At the TPSS level, Ru2 Si2 Sr1 in No. 139 shows a DOS within ~0.2 eV of EF of 0.415 states/eV per atom.

At the DFT (PBEsol) level, ScCuSn in P63mc (on the lattice of ScPtSn) shows a DOS within ~0.2 eV of EF of 0.247 states/eV per atom, an intraband plasma frequency ωp (isotropic average) of 2.158 eV, a ħω_p,ab of 2.414 eV, a c-axis Drude plasma frequency of 1.523 eV, a ρ0λ averaged over transport directions of 49.16 10⁻¹⁶ Ω m² and a product of resistivity and electron mean free path in the ab plane of 40.29 10⁻¹⁶ Ω m².

According to r2SCAN+rVV10, Cu1 Hf1 Ir1 in No. 63 (-1.5% biaxial strain in the (010) plane) has a DOS within ~0.2 eV of EF of 0.516 states/eV per atom, a strain energy of 6.621 meV/atom and a direction-averaged in-plane stress σip (positive for tension) of -4.617 GPa.

At the DFT (PBEsol) level, Pb5 Si1 Sn2 in No. 156 shows a DOS within ~0.2 eV of EF of 0.296 states/eV per atom, a Voigt–Reuss–Hill shear modulus of 11.40 GPa, an E_Hill of 30.88 GPa, an elastic stiffness constant C11 of 50.00 GPa, an elastic stiffness constant C12 of 28.20 GPa and an elastic stiffness constant C13 of 25.18 GPa.

At the MS-PBEl level, AlB3As4 in R3m (at 20 GPa) shows a DOS within ~0.2 eV of EF of 0.107 states/eV per atom.

At the DFT (PBEsol) level, CeCuGe in P63/mmc (+0.8% biaxial strain in the (0001) plane) shows a DOS within ~0.2 eV of EF of 2.498 states/eV per atom, an electron spin polarization in an energy window around EF of 74.22 %, a maximum local spin moment of 0.684 Bohr magnetons, a strain energy of 0.721 meV/atom and a direction-averaged in-plane stress σip (positive for tension) of 0.854 GPa. Measurements on unstrained CeCuGe (P63/mmc) find an ordered moment of 1.11 μB (for Ce, 1.5 K, neutron powder diffraction).

At the DFT (PBEsol) level, Mo1 W3 in No. 225 (remark: doubtful) shows a DOS within ~0.2 eV of EF of 0.492 states/eV per atom.

At the optB88-vdW level, Al4 Ta1 in No. 87 shows a DOS within ~0.2 eV of EF of 0.552 states/eV per atom.